Calculated properties

Calculations on Y$_{3}$Pt$_{2}$Zn intermetallic (P4/mmm, No. 123) with HISS yield a lowest zone-centre optic mode frequency (negative when imaginary) of 65.20 1/cm. With PET-MAD-S 1.6 (machine-learned potential), we obtain for the calcium rhodium indium silicide CaRh$_{2}$InSi (I4mm, No. 107) (pressure: 5 GPa) (remark: without LO-TO splitting) an ω$_{max}$(Γ) of 400 1/cm. With LDA, we obtain for ordered K$_{0.5}$Rb$_{0.5}$IO$_{3}$ (Pm, No. 6) an average electron effective mass of 0.51 m0. Calculations on Ag$_{3}$CuAu$_{2}$Sn$_{2}$ intermetallic (Amm2, No. 38) with PBEsol (remark: without LO-TO splitting) yield an ω$_{max}$(Γ) of 165 1/cm. With r2SCAN+SOC, we obtain for CuGePSe (R3m, No. 160) (with the lattice vectors of CuGePS) an average DOS within approximately ±0.2 eV of the Fermi level of 0.117 states/eV per atom. Calculations on CaLaZnNbO$_{6}$ (P1, No. 1) with HISS+SOC yield a mean atomic volume of 12.3 Å³/atom. Calculations on PtSn intermetallic (P6$_{3}$/mmc, No. 194) (with the lattice vectors of TiSn) with LAK yield an average DOS within approximately ±0.2 eV of the Fermi level of 0.406 states/eV per atom and a Fermi velocity averaged over the Fermi surface of 9.152 10⁵ m/s. With MEAM (force field), we obtain for MnCo (Pmma) (-0.5% biaxial strain in the (001) plane) a lowest zone-centre optic mode frequency (negative when imaginary) of 125.0 1/cm. With optB88-vdW, we obtain for the barium lead iodide BaPb$_{2}$I$_{6}$ (R-3m, No. 166) a mean atomic volume of 45.9 Å³/atom. Calculations on Al$_{3}$BN$_{2}$P$_{2}$ (P3m1, No. 156) with HISS yield a mean atomic volume of 12.9 Å³/atom. Calculations on CoCuAl intermetallic (I4mm, No. 107) (-1.2% axial strain in the [110] direction) with r2SCAN yield a mean strain normal to the load axis of 0.397 %. With PET-OMAD-S (machine-learned potential), we obtain for CdGaSbTe (R3m, No. 160) a mean atomic volume of 31.3 Å³/atom. With MACE-MPA-0 (machine-learned potential), we obtain for La$_{2}$CuAl$_{3}$ intermetallic (Cm, No. 8) an isotropic shear modulus μ (Hill approximation) of 28.41 GPa, a Hill Young's modulus E$_{H}$ of 72.24 GPa, a Poisson's ratio (Voigt–Reuss–Hill average) of 0.272, a longitudinal wave velocity of the polycrystalline aggregate of 4.200 km/s, a transverse wave speed c$_{T}$ in a polycrystalline solid of 2.352 km/s and a Debye temperature from elastic wave velocities of 275.0 K. With LDA, we obtain for ordered Ta$_{0.5}$Nb$_{0.5}$N (P-6, No. 174) an enthalpy of formation of -1.57 eV per atom. Calculations on GeSi$_{5}$ (I-4m2, No. 119) (-1% axial strain in the [110] direction) with PET-OMat-S (machine-learned potential) yield an elastic strain energy of 0.708 meV per atom and a uniaxial tensile stress (negative in compression) of -1.094 GPa. Calculations on MoSn$_{2}$ intermetallic (I4/mcm, No. 140) with HSE06 (remark: without LO-TO splitting) yield an ω$_{max}$(Γ) of 230 1/cm. Calculations on LuSbS (I4/mmm) with r2SCAN (remark: without LO-TO splitting) yield an ω$_{max}$(Γ) of 286 1/cm. With PBEsol, we obtain for Zr$_{6}$Si$_{2}$Al (P-62m, No. 189) an electrical resistivity at 300 K of 107.2 μΩ cm. With evGW0@r2SCAN, we obtain for scheelite-type scandium orthovanadate (I4$_{1}$/a, No. 88) (biaxial ε$_{∥}$ = -1.5%, (001) plane) a theoretical smallest valence-to-conduction band gap at the same k-point of 4.630 eV. When unstrained ScVO4 (I41/amd) is measured, the optical gap is 3.49 eV (77 K, lowest band of the luminescence excitation spectrum). Calculations on B2 NiMn (Pm-3m, No. 221) (uniaxially strained by +1.6% along [110], zero transverse strain) with HSEsol yield a lowest zone-centre optic mode frequency (negative when imaginary) of 250.7 1/cm. With HSE06, we obtain for LaZnAl intermetallic (Imm2, No. 44) ((001) biaxial strain, ε$_{∥}$ = +2%, ε$_{⊥}$ = 0) a theoretical energy band gap of 0.00 eV. With PET-OMAD-S (machine-learned potential), we obtain for Ga$_{2}$AlPAs$_{2}$ (I-4m2, No. 119) (remark: without LO-TO splitting) an ω$_{max}$(Γ) of 377 1/cm. With r2SCAN, we obtain for W$_{4}$Nb$_{3}$ intermetallic (R-3m, No. 166) a phonon contribution to the basal-plane electrical resistivity at 300 K of 4.797 μΩ cm, a phonon-limited resistivity along the c axis at 300 K of 5.225 μΩ cm, an electron-phonon coupling strength λ of 0.208 and an electron mean free path λ (300 K) of 19.86 nm. Calculations on Be2ZnCdTe4 (Pc) with HSEsol yield a theoretical energy band gap of 2.66 eV.